First-principles data

With r²SCAN, we obtain for Cu3Pd3In2SnSb (#6) (+1% (001) biaxial strain) a cell parameter a of 5.470 angstrom, a lattice constant b of 4.417 angstrom, a cell parameter along the c axis of 7.501 angstrom, a ρ_calc of 8.979 g cm⁻³, a mean nearest-neighbour distance of 2.619 angstrom and a shortest Sb–neighbor distance in the first coordination shell of 2.471 angstrom. Calculations on EuGe2-type BaSi2 (-1% [1-100] uniaxial strain) with r²SCAN yield a cell parameter a of 4.026 angstrom, a cell parameter along the c axis of 5.387 angstrom, a ρ_calc of 4.219 g cm⁻³, a mean nearest-neighbour distance of 2.719 angstrom, a shortest Si–neighbor distance in the first coordination shell of 2.424 angstrom and a first-shell Si bond distance (max.) of 2.436 angstrom. Measurements on BaSi2 (high-pressure form, EuGe2 type, P-3m1) find a density of 4.26 g/cm³. Measurements on unstrained BaSi2 (P-3m1) find a = 4.047, c = 5.33 Å (experimental value quoted from Evers). With PBEsol, we obtain for Ti3Co3Ge2Si (#189) (-2% [11-20] uniaxial strain) a cell parameter a of 6.065 angstrom, a cell parameter along the c axis of 3.690 angstrom, a ρ_calc of 7.061 g cm⁻³, a mean nearest-neighbour distance of 2.413 angstrom, a shortest Co–neighbor distance in the first coordination shell of 2.326 angstrom and a first-shell Co bond distance (max.) of 2.919 angstrom. With r²SCAN+D3(BJ), we obtain for C20H12N4S4 (C2/c) (at 1 GPa) (remark: doubtful: two programs disagree under rVV10) a cell parameter a of 11.10 angstrom and a cell parameter along the c axis of 17.79 angstrom. In the lab, C20H12N4S4 (C2/c) shows a = 11.796, b = 8.562, c = 18.814 Å (single crystal, 293 K, single-crystal X-ray diffraction, on the paper's own axes). With r²SCAN, we obtain for LaFeCN (P4/nmm) (at 20 GPa) a cell parameter a of 3.530 angstrom, a cell parameter along the c axis of 7.180 angstrom, a ρ_calc of 8.194 g cm⁻³, a mean nearest-neighbour distance of 1.842 angstrom, a shortest Fe–neighbor distance in the first coordination shell of 2.007 angstrom and a first-shell Fe bond distance (max.) of 2.007 angstrom. Calculations on Mg2V2O7 (#2) (+1.5% (001) biaxial strain) with HSE06 yield a cell parameter a of 4.995 angstrom, a lattice constant b of 5.508 angstrom, a cell parameter along the c axis of 10.54 angstrom, a ρ_calc of 3.215 g cm⁻³, a mean nearest-neighbour distance of 1.750 angstrom and a shortest O–neighbor distance in the first coordination shell of 1.618 angstrom. Measurements on Mg2V2O7 (triclinic, P-1) find a = 4.93, b = 5.42, c = 10.679 Å (powder XRD, on the paper's own axes). Measurements on unstrained Mg2V2O7 (triclinic, P-1) find a density of 3.1 g/cm³. With r²SCAN, we obtain for NiZnAs (F-43m) a cell parameter a of 5.618 angstrom, a ρ_calc of 7.455 g cm⁻³, a mean nearest-neighbour distance of 2.433 angstrom and a shortest Ni nearest-neighbor distance of 2.433 angstrom. With PBEsol, we obtain for TiNb4 (Fmmm) a cell parameter a of 3.275 angstrom, a lattice constant b of 4.525 angstrom, a cell parameter along the c axis of 23.35 angstrom, a ρ_calc of 8.053 g cm⁻³ and a mean nearest-neighbour distance of 2.793 angstrom. With r²SCAN, we obtain for TiRh (#123) (-3% [001] uniaxial strain) a cell parameter a of 2.989 angstrom, a cell parameter along the c axis of 3.292 angstrom, a ρ_calc of 8.511 g cm⁻³, a mean nearest-neighbour distance of 2.679 angstrom, a shortest Rh–neighbor distance in the first coordination shell of 2.679 angstrom and a first-shell Rh bond distance (max.) of 2.989 angstrom. In experiments on unstrained TiRh (P4/mmm), a = 2.988, c = 3.35 Å (diffraction). In experiments on unstrained TiRh (phase not stated), the density is 8.31 g/cm³. With r²SCAN, we obtain for WMoO6 (P4/mmm) (at 7.5 GPa) a cell parameter a of 3.764 angstrom, a cell parameter along the c axis of 7.528 angstrom, a ρ_calc of 5.849 g cm⁻³, a mean nearest-neighbour distance of 1.880 angstrom, a shortest W–neighbor distance in the first coordination shell of 1.882 angstrom and a first-shell W bond distance (max.) of 1.888 angstrom. Calculations on Ag2CuF4 (Cmce) (+0.5% biaxial strain in the (001) plane) with r²SCAN yield a cell parameter a of 9.274 angstrom, a lattice constant b of 7.750 angstrom, a cell parameter along the c axis of 6.016 angstrom, a ρ_calc of 5.458 g cm⁻³, a mean nearest-neighbour distance of 2.033 angstrom and a shortest Ag–neighbor distance in the first coordination shell of 2.393 angstrom. With HSE06, we obtain for Cd7STe6 (#160) (+1% (0001) biaxial strain) a cell parameter a of 4.618 angstrom, a cell parameter along the c axis of 77.86 angstrom, a ρ_calc of 5.488 g cm⁻³, a mean nearest-neighbour distance of 2.787 angstrom, a shortest S–neighbor distance in the first coordination shell of 2.554 angstrom and a first-shell S bond distance (max.) of 2.733 angstrom. With r²SCAN, we obtain for Zr2GaC MAX phase a cell parameter a of 3.333 angstrom, a cell parameter along the c axis of 14.16 angstrom, a ρ_calc of 6.443 g cm⁻³ and a mean nearest-neighbour distance of 2.472 angstrom. With r²SCAN, we obtain for Sc3C2 (#166) (under 15 GPa pressure) a cell parameter a of 3.245 angstrom, a cell parameter along the c axis of 23.88 angstrom, a ρ_calc of 3.634 g cm⁻³, a mean nearest-neighbour distance of 2.186 angstrom, a shortest C–neighbor distance in the first coordination shell of 2.146 angstrom and a first-shell C bond distance (max.) of 2.347 angstrom. Calculations on CaNiO3 (#186) with HSE06 yield a cell parameter a of 5.233 angstrom, a cell parameter along the c axis of 4.781 angstrom, a ρ_calc of 4.298 g cm⁻³ and a mean nearest-neighbour distance of 1.938 angstrom. With r²SCAN, we obtain for Fe10CoPd (#12) a cell parameter a of 8.242 angstrom, a lattice constant b of 5.749 angstrom, a cell parameter along the c axis of 6.449 angstrom, a ρ_calc of 8.304 g cm⁻³, a mean nearest-neighbour distance of 2.465 angstrom and a lattice angle β of the conventional cell of 108.7 deg. Calculations on Y2CoWO6 (#148) (treated as non-magnetic) with r²SCAN yield a cell parameter a of 5.635 angstrom, a ρ_calc of 7.702 g cm⁻³ and a mean nearest-neighbour distance of 2.036 angstrom. With r²SCAN, we obtain for VP4 (#15) (+0.5% (100) biaxial strain) a cell parameter a of 5.236 angstrom, a lattice constant b of 11.01 angstrom, a cell parameter along the c axis of 5.870 angstrom, a ρ_calc of 3.671 g cm⁻³, a mean nearest-neighbour distance of 2.235 angstrom and a shortest V–neighbor distance in the first coordination shell of 2.345 angstrom. As measured, VP4 (C2/c) has a = 5.259, b = 10.997, c = 5.879 Å (structure refinement, on the paper's own axes). With r²SCAN, we obtain for Y2AsSb (#156) a cell parameter a of 4.220 angstrom, a cell parameter along the c axis of 14.35 angstrom, a ρ_calc of 5.622 g cm⁻³, a mean nearest-neighbour distance of 2.998 angstrom, a shortest As–neighbor distance in the first coordination shell of 2.924 angstrom and a first-shell As bond distance (max.) of 3.010 angstrom. Calculations on HfTaC2 (#166) (-3% (10-10) biaxial strain) with r²SCAN yield a cell parameter a of 3.226 angstrom, a cell parameter along the c axis of 15.30 angstrom, a ρ_calc of 14.20 g cm⁻³, a mean nearest-neighbour distance of 2.212 angstrom, a shortest Hf–neighbor distance in the first coordination shell of 2.250 angstrom and a first-shell Hf bond distance (max.) of 2.290 angstrom. In experiments on unstrained Ta0.5Hf0.5C (alloy, rock salt, Fm-3m), the density is 13.6 g/cm³ (X-ray diffraction). With r²SCAN, we obtain for C (#12) (+0.5% [100] uniaxial strain) a cell parameter a of 7.080 angstrom, a lattice constant b of 2.514 angstrom, a cell parameter along the c axis of 4.282 angstrom, a ρ_calc of 3.258 g cm⁻³, a mean nearest-neighbour distance of 1.525 angstrom and a shortest C–neighbor distance in the first coordination shell of 1.519 angstrom. Experimentally, unstrained C (phase not stated) has a density of 3.51 g/cm³. With r²SCAN, we obtain for η-AuSn4 (#68) (-1% (001) biaxial strain) a cell parameter a of 6.428 angstrom, a lattice constant b of 11.92 angstrom, a cell parameter along the c axis of 6.587 angstrom, a ρ_calc of 8.843 g cm⁻³, a mean nearest-neighbour distance of 2.883 angstrom and a shortest Sn–neighbor distance in the first coordination shell of 2.883 angstrom. As measured, AuSn4 (Ccce) has a = 6.547, b = 11.757, c = 6.496 Å (X-ray diffraction, on the paper's own axes). As measured, unstrained AuSn4 (η, PtSn4 type, Aea2) has a density of 9.2 g/cm³. With HSE06, we obtain for Pb4SnS3Se2 (#139) (-1% [110] uniaxial strain) a cell parameter a of 4.240 angstrom, a cell parameter along the c axis of 30.14 angstrom, a ρ_calc of 7.365 g cm⁻³, a mean nearest-neighbour distance of 2.958 angstrom, a shortest Sn–neighbor distance in the first coordination shell of 2.975 angstrom and a first-shell Sn bond distance (max.) of 3.015 angstrom. Calculations on MgLa3O (Pmmm) with r²SCAN yield a cell parameter a of 3.761 angstrom, a lattice constant b of 5.033 angstrom, a cell parameter along the c axis of 7.269 angstrom, a ρ_calc of 5.515 g cm⁻³ and a mean nearest-neighbour distance of 2.767 angstrom.